Calculated properties

Q: What does r2SCAN give for Bi2TiAlO6 (Fm-3m, #225)?
A: The average volume per atom is 11 A^3/atom.

Task: estimate the PET-OMat-S (machine-learned potential) result for TaMoN2 (P-6, #174) (+3% uniaxial strain along [11-20]).
Answer: average volume per atom 11 A^3/atom

Q: What does PBEsol+D3 give for Mg3H4O5 (P-3m1, #164)?
A: The bulk modulus B is 82 GPa.

Q: What does PBEsol give for SnSi2 (Imm2) (on the lattice of GeSi2)?
A: The average nearest-neighbor distance is 2.312 angstrom and the average nearest-neighbor distance at the 4-coordinate Sn site is 2.454 angstrom.

Task: estimate the r2SCAN result for BaCdAsF (P4/nmm).
Answer: average electron effective mass 0.25 m_0

Q: What does PBE+D3(BJ) give for PdSbI (Pca21, #29)?
A: The unit-cell edge length a is 6.639 angstrom, the b lattice parameter is 6.838 angstrom, the c is 6.644 angstrom, the ρ is 7.820 g/cm3, the average nearest-neighbor distance is 2.731 angstrom and the minimum first-shell coordination distance d_min of I is 2.863 angstrom.

Task: estimate the PBE result for Al3Sb2P (I-4m2, #119).
Answer: elastic constant C33 86.51 GPa and elastic constant C44 40.86 GPa

Task: estimate the PBE+U result for Li4EuPt (Pmma).
Answer: maximum site-projected spin moment 6.780 μB

Task: estimate the r2SCAN result for δ′-niobium(III) nitride.
Answer: average volume per atom 11 A^3/atom
Experiment gives it a volume of 10.55 Å³/atom (diffraction).

Q: What does HSE06@PBE give for GaAl2Sb3 (P3m1, #156) (-2.4% uniaxial strain along [0001])?
A: The calculated energy band gap is 0.7 eV.

Task: estimate the rVV10 result for cobaltous chloride (CoCl2) (P-3m1, #164).
Answer: elastic constant C44 7.06 GPa and maximum site-projected spin moment 2.505 μB
Experimentally, CoCl2 (rhombohedral, R-3m) has an ordered moment of 3.1 μB (for Co, neutron diffraction).

Q: What does PBE give for Hg2ZnTe3 (C2, #5) (remark: doubtful)?
A: The hole eff. mass (directional harmonic avg.) is 0.509 m_0.